orthorhombic GaMg$_2$CuS$_4$ in Pmn2$_1$
functional: B3LYP
theoretical smallest direct band-gap energy E$_g$,dir: 3.25 eV
theoretical band gap with SOC: 3.23 eV
ρ: 2.98 g/cm3
energy relative to the most stable decomposition products: 13 meV per atom

BaAgGe in P63/mmc
functional: r2SCAN meta-GGA
bulk modulus B: 46 GPa

PdP2O6 in Pmna
functional: r2SCAN meta-GGA
volume per atom: 13.6 Å³/atom
experiment: volume = 13.41 Å³/atom (diffraction)

cubic AlPu$_3$ in Pm$\bar{3}$m
functional: r2SCAN meta-GGA
E$_{form}$: -0.32 eV atom⁻¹

rhombohedral BiTbSe$_3$ in R3m
functional: r2SCAN meta-GGA
volume per atom: 29.7 Å³/atom

rhombohedral Sn$_5$Te$_6$ in R$\bar{3}$m
functional: HSE06 hybrid DFT
theoretical electronic band gap: 0.00 eV

tetragonal Ga$_5$Co$_4$Mn in P4/mmm
functional: r²SCAN+DMFT at 600 K with a fixed double counting, paramagnetic, from the conductivity under 0.5 eV
plasma energy ħω_p from σ$_1$(ω) below 0.5 eV in dynamical mean-field theory: 3.81 eV

chalcopyrite AgGaS2 in I-42d
functional: r²SCAN+rVV10 with independent particles and HSE06's gap, at 589 nm
optical birefringence at λ = 589 nm (provided ħω is below the direct bandgap): 0.041
index of refraction at λ = 589 nm (if hν is below the direct bandgap): 2.61